Computed values

## In3AlAsSb3 [Amm2], Ge substituting for As, 1 in 4
DFT (r2SCAN) results
cell parameter a: 4.491 angstrom
unit cell dimension b: 8.923 angstrom
c-axis lattice parameter: 12.77 angstrom
mean distance between the dopant and its 4 nearest neighbours: 2.637 angstrom
volumetric strain based on volume per atom: 0.056 %

## CaF2-type NiSi2
DFT-PBEsol results
electronic DOS in a window of about ±0.4 eV centered on the Fermi energy: 0.276 states/eV per atom

## GdNbO4 [C2/c], Eu substituting for Gd, 1 in 4
DFT-PBEsol results
cell parameter a: 7.062 angstrom
unit cell dimension b: 11.02 angstrom
c-axis lattice parameter: 5.088 angstrom
mean distance between the dopant and its 8 nearest neighbours: 2.389 angstrom
volumetric strain based on volume per atom: 0.161 %

## orthorhombic potassium thallium selenide KTlSe3 [No. 36], (1 1 0) slab, 18.0 Å slab
DFT-PBEsol results
E_vac − E_CBM: 4.2 eV

## tetragonal europium carbide EuC2 [No. 139], (1 0 0) slab, 7.6 Å slab
DFT (r2SCAN) results
total magnetic moment per atom: 2.3 μB per atom

## hexagonal lanthanum copper silicide La2Cu3Si [No. 194]
DFT (r2SCAN) results
volume: 18 Å3/atom

## tetragonal CoNi5Cu4 intermetallic [No. 123]
DFT-PBEsol results
elastic stiffness constant C13: 174.3 GPa
elastic stiffness constant C33: 266.1 GPa
elastic stiffness constant C44: 123.9 GPa
maximum local spin moment: 1.703 μ_B
νH: 0.321
longitudinal acoustic velocity (polycrystalline average): 5.803 km/s

## tetragonal Y2NBi [No. 129]
DFT-PBEsol results
elastic stiffness constant C33: 133.4 GPa
elastic stiffness constant C44: 21.07 GPa
νH: 0.313

## Sr3Ga2GeSi [C2], As substituting for Ge, 1 in 5
DFT-PBEsol results
substitution energy E_sub: -0.6 eV

## monoclinic Fe2PdNi6 intermetallic [No. 12], (0 0 1) slab, 7.1 Å slab
PBEsol+DMFT results
largest persistent d-electron local moment in the paramagnet: 2.608 μ_B
maximum equal-time d-shell moment: 2.793 μ_B

## hexagonal Sr3NBi [No. 194]
r2SCAN+SOC results
remark: doubtful: it includes the strain energy of another functional's geometry
E_f: -1.0 eV per atom

## rhombohedral rubidium samarium selenide RbSmSe2 [No. 166], (11-20) slab, 4.3 Å slab
r2SCAN+SOC results
remark: doubtful: it includes the strain energy of another functional's geometry
specific surface energy: 0.4 J m-2

## trigonal lanthanum zirconium palladium antimonide LaZrPd2Sb2 [No. 164], (11-20) slab, 9.1 Å slab
rev-vdW-DF2 results
electronic DOS in a window of about ±0.2 eV centered on the Fermi energy: 0.713 states/eV per atom

## trigonal hafnium titanium molybdenum nitride HfTi2MoN4 [No. 164]
DFT (r2SCAN) results
volume: 10 Å3/atom

## tetragonal yttrium gallium silicide Y2GaSi2 [No. 127], point defect Sn_Ga, substituted fraction x = 1/6
SevenNet-l3i5 (machine-learned potential) results
substitution energy E_sub: 0.3 eV

## monoclinic Ag4SiGeS6 [No. 4]
DFT (r2SCAN) results
harmonic average of the effective mass of holes over crystal directions: 1.937 m_0

## triclinic AgP2BiS6 [No. 2], point defect Cl_S (site 2 of 6), substituted fraction x = 1/24
DFT-PBEsol results
calculated largest gap near EF: 0.889 eV
calculated E_LUMO − E_HOMO: 0.000 eV
measured: undoped AgP2BiS6 (P-1): band gap = 1.7 eV (powder, 295 K, diffuse reflectance)

## trigonal strontium magnesium sulfide Sr2MgS3 [No. 164], neutral point defect Cu_i, periodic cell with 24 atoms
hybrid DFT (HSE06) results
calculated largest gap near EF: 2.965 eV
calculated E_LUMO − E_HOMO: 0.000 eV

## monoclinic lutetium yttrium oxide LuYO4 [No. 8], (0 1 0) slab, 9.1 Å slab
DFT (LDA) results
E_vac − E_CBM: 1.9 eV

## tetragonal Sr3Mg2 intermetallic [No. 123]
AM05 results
elastic stiffness constant C33: 32.44 GPa
elastic stiffness constant C44: 18.75 GPa
νH: 0.255
longitudinal acoustic velocity (polycrystalline average): 3.815 km/s
polycrystalline transverse sound velocity: 2.188 km/s
Debye characteristic temperature from elastic data: 214.9 K

## orthorhombic PtCs2Cl2Br2 [No. 25], neutral point defect V_Br, 28-atom supercell, elemental reference states
SevenNet-0 (machine-learned potential) results
ΔEf: 1.7 eV

## triclinic Nb2Ta2AsP7 [No. 1]
TM results
remark: doubtful: it includes the strain energy of another functional's geometry
formation energy referenced to the Cm phases of TaNbAs4 and TaNbP4: 7.479 meV atom⁻¹

## hexagonal Y3IrNi2Al3 intermetallic [No. 189], (10-10) slab, 18.1 Å slab
hybrid DFT (HSE06) results
electronic DOS in a window of about ±0.2 eV centered on the Fermi energy: 0.669 states/eV per atom

## monoclinic Au5Ag2 intermetallic [No. 15], (0 0 1) slab, 11.2 Å slab
r2SCAN+SOC results
calculated band-gap energy: 0.0 eV